Calculated properties

ordered MoS₁.₅Te₀.₂₅Se₀.₂₅, nanosheet by GFN1-xTB (tight binding) -> m_h* (harmonic average over directions) 2.982 m_e
ordered Sn₀.₂₅Ge₀.₂₅Si₀.₅O₂ (No. 6) by PBEsol -> m_h* (harmonic average over directions) 1.369 m_e, energy relative to the composition-weighted average of SnSiO₄ and GeSiO₄ in their Pmn21 forms 16.33 meV/atom
ordered Na₁.₂₅Li₀.₇₅O (No. 215) by LDA (VWN) (remark: doubtful) -> m_h* (harmonic average over directions) 1.466 m_e
MgBeO2 (Cm) by PBE -> m_h* (harmonic average over directions) 1.168 m_e, modulus of rigidity (Hill average) 61.15 GPa, Young's modulus E in the Hill approximation 161.0 GPa, largest normal-mode wavenumber at the simulation cell's Brillouin-zone center 816.9 cm^-1, energy relative to the composition-weighted average of BeO and MgO in their P63mc forms 148.0 meV/atom, Poisson's ratio (Voigt–Reuss–Hill average) 0.317
AgBi₂S₃Br (No. 11) by rSCAN -> m_h* (harmonic average over directions) 0.559 m_e
ordered Mg₀.₂Cd₀.₂Zn₀.₆S (No. 160) by WC -> m_h* (harmonic average over directions) 0.551 m_e
ScInAlN3 (Cc) by r2SCAN (remark: doubtful) -> m_h* (harmonic average over directions) 1.598 m_e
WSSe (P-3m1), sheet, 3 layers by LDA (VWN) -> m_h* (harmonic average over directions) 0.680 m_e
chromic bromide (No. 148) by rev-vdW-DF2 -> m_h* (harmonic average over directions) 2.795 m_e, largest atomic spin magnetic moment 2.905 Bohr magnetons [experiment: ordered moment 2.74 μB (for Cr, extrapolated to 0 K, by neutron diffraction, on a powder)]
Rb4B4Se5S7 (P1) by PBEsol -> m_h* (harmonic average over directions) 1.138 m_e, energy relative to the composition-weighted average of RbBSe₃ and RbBS₃ in their P21/c forms -8.095 meV/atom
Mg₂ZnCd₃O₆ (No. 8) by PBE -> m_h* (harmonic average over directions) 0.492 m_e
ordered MoSe₀.₂₅S₀.₇₅Te, nanosheet by LDA -> m_h* (harmonic average over directions) 5.751 m_e
1T-stannic selenide (No. 164), nanosheet, 5-layer slab by LDA -> m_h* (harmonic average over directions) 1.125 m_e
AlIn₃BP₅ (No. 8) by PBE -> m_h* (harmonic average over directions) 0.197 m_e
Sn2SSe (Amm2) by r2SCAN+rVV10 -> m_h* (harmonic average over directions) 0.106 m_e
ordered W₀.₇₅Mo₀.₂₅Se₀.₂₅S₁.₂₅Te₀.₅ (No. 6) by r2SCAN+D3(BJ) -> m_h* (harmonic average over directions) 0.909 m_e, energy relative to the composition-weighted average of W₃MoS₆Te₂ and W₃MoSe₆Te₂ in their Pm forms 0.162 meV/atom
MoSeTe (No. 186), nanosheet, 2-layer slab by LDA (remark: doubtful) -> m_h* (harmonic average over directions) 1.909 m_e
MgCd₂Hg₃S₆ (No. 8) by PBEsol -> m_h* (harmonic average over directions) 0.149 m_e, modulus of rigidity (Hill average) 16.57 GPa, Young's modulus E in the Hill approximation 45.53 GPa, largest normal-mode wavenumber at the simulation cell's Brillouin-zone center 330.8 cm^-1, energy relative to the composition-weighted average of CdHgS₂ and MgHgS₂ in their R3m forms 0.469 meV/atom, Poisson's ratio (Voigt–Reuss–Hill average) 0.373
Cd9Zn2HgS12 (Cm) by LDA -> m_h* (harmonic average over directions) 0.283 m_e
Hf₂TiSi₃C₆ (No. 8) by PBE (remark: doubtful) -> m_h* (harmonic average over directions) 1.122 m_e
GeHfSiN₄ (No. 6) by PBE (remark: doubtful) -> m_h* (harmonic average over directions) 1.580 m_e
ordered Cs₀.₇₅Rb₀.₂₅BaI₃ (No. 6) by vdW-DF-C09 -> m_h* (harmonic average over directions) 1.060 m_e
SnSi₁₁ (No. 5) by PBE -> m_h* (harmonic average over directions) 0.211 m_e
2H-stannic sulfide (No. 164), nanosheet, 4-layer slab by revPBE+D3(BJ) (remark: doubtful: differences from other cells or methods may come from unequal k-meshes, smearings or other settings) -> m_h* (harmonic average over directions) 1.214 m_e
SrCaC2O6 (Pmc21) by r2SCAN (remark: doubtful) -> m_h* (harmonic average over directions) 3.973 m_e
Bi₄Se₃SCl₄ (No. 6) by LDA -> m_h* (harmonic average over directions) 3.046 m_e
ordered NaTa₀.₅Nb₀.₅O₃ (No. 146) by PBEsol (remark: doubtful) -> m_h* (harmonic average over directions) 4.644 m_e
CsPbCl₂F (No. 65) by PBE -> m_h* (harmonic average over directions) 0.282 m_e
Li2CdCl4 (Fd-3m) by PBEsol -> m_h* (harmonic average over directions) 1.353 m_e, modulus of rigidity (Hill average) 10.68 GPa, Young's modulus E in the Hill approximation 29.05 GPa, elastic stiffness c11 41.15 GPa, elastic stiffness c12 31.15 GPa, elastic stiffness c44 17.66 GPa
SnGeSe2 (Pmc21), sheet, 2 layers by LDA -> m_h* (harmonic average over directions) 0.249 m_e
ordered Sc₀.₆In₀.₄N (No. 166) by LDA -> m_h* (harmonic average over directions) 0.397 m_e, modulus of rigidity (Hill average) 125.7 GPa, Young's modulus E in the Hill approximation 315.5 GPa, elastic stiffness c11 420.5 GPa, elastic stiffness c12 122.7 GPa, elastic stiffness c13 112.9 GPa
YInH6O6 (P-6) by PBE (remark: doubtful) -> m_h* (harmonic average over directions) 1.138 m_e